TiO (Fm-3m): calculated and measured properties

### Debye temperature
| source | value | notes |
|---|---|---|
| lab | 612 K | cubic |
| MACE-MPA-0 (machine-learned potential) | 564.9 K | calculated |

### Volume
| source | value | notes |
|---|---|---|
| lab | 9.89 Å³/atom | diffraction |
| lab | 9.11 Å³/atom | diffraction |
| WC | 9.54 Å³/atom | calculated |
| PBE | 9.836 Å³/atom | calculated |
| PET-OMat-S (machine-learned potential) | 9.815 Å³/atom | calculated |
| mBEEF | 9.751 Å³/atom | calculated |
| MACE-MPA-0 (machine-learned potential) | 9.661 Å³/atom | calculated |
| PBEsol | 9.453 Å³/atom | calculated |
| r2SCAN | 9.89 Å³/atom | calculated |
| GFN1-xTB (tight binding) | 10.16 Å³/atom | calculated |
| LAK | 10.05 Å³/atom | calculated |
| r²SCAN+rVV10 | 9.78 Å³/atom | calculated |
| MS0 | 9.733 Å³/atom | calculated |
| rSCAN | 9.661 Å³/atom | calculated |

### Lattice constant a
| source | value | notes |
|---|---|---|
| lab | 4.18 Å | NaCl type, varies with oxygen content |
| lab | 4.17 Å | fcc, decreases with increasing oxygen content |
| lab | 4.177 Å | NaCl type, 298 K, varies with oxygen content |
| lab | 4.177 Å | powder |
| PBEsol | 4.229 Å | calculated |
| r2SCAN | 4.267 Å | calculated |
| PBE | 4.285 Å | calculated |

### Formation energy
| source | value | notes |
|---|---|---|
| lab | -517 kJ/mol, or -2.68 eV/atom | formation enthalpy, NaCl type |
| lab | -519.7 kJ/mol, or -2.693 eV/atom | formation enthalpy, cubic, 298 K |
| PBE | -2.355 eV/atom | calculated |
| MACE-MPA-0 (machine-learned potential) | -2.508 eV/atom | calculated |
| r²SCAN+rVV10 | -2.579 eV/atom | calculated |
| RPA@r²SCAN | -2.485 eV/atom | calculated |
| LAK | -2.417 eV/atom | calculated |
| mBEEF | -2.377 eV/atom | calculated |
| r2SCAN | -2.512 eV/atom | calculated |
| PBEsol | -2.442 eV/atom | calculated |

### Density
| source | value | notes |
|---|---|---|
| lab | 4888 kg/m³, or 4.888 g/cm³ | rock salt |
| lab | 4.92 g/cm³ | crystal contains vacancies, below X-ray density, mass and volume |
| lab | 4.95 g/cm³ | fcc |
| r²SCAN+rVV10 | 5.42 g/cm³ | calculated |
| PBE | 5.391 g/cm³ | calculated |
| PBEsol | 5.611 g/cm³ | calculated |
| r2SCAN | 5.36 g/cm³ | calculated |

### Cohesive energy
| source | value | notes |
|---|---|---|
| lab | 6.4335 eV per atom | cubic, 0 K |
| lab | 6.42 eV per atom | cubic, atomization enthalpy at 298 K, thermochemical cycle |
| PBE | 6.48 eV/atom | calculated |
| r2SCAN | 6.27 eV/atom | calculated |
| r²SCAN+rVV10 | 6.46 eV/atom | calculated |